Computed values

Be2NaRb3F8 (No. 164) | DFT (r2SCAN) | volume 15 Å³ per atom; vs measured: volume 15.75 Å³/atom (diffraction)
GdBi2O4Cl (P4/mmm) | DFT (r2SCAN) | volume 17 Å³ per atom; vs measured: volume 16.75 Å³/atom (diffraction)
La2Te4O11 (C2/c) | DFT (r2SCAN) | volume 16 Å³ per atom; vs measured: volume 15.78 Å³/atom (diffraction)
potassium trichlorocadmate (KCdCl3) (No. 62) | r2SCAN+rVV10 | volume 25 Å³ per atom
RbSmC2O6 (No. 15) | DFT (r2SCAN) | volume 14 Å³ per atom
Sn3Se2S2 (No. 12) | r2SCAN+rVV10 | volume 28 Å³ per atom
AlRb3O3 (No. 12) | DFT (r2SCAN) | volume 19 Å³ per atom
AuScS2 (R-3m) | DFT (r2SCAN) | volume 23 Å³ per atom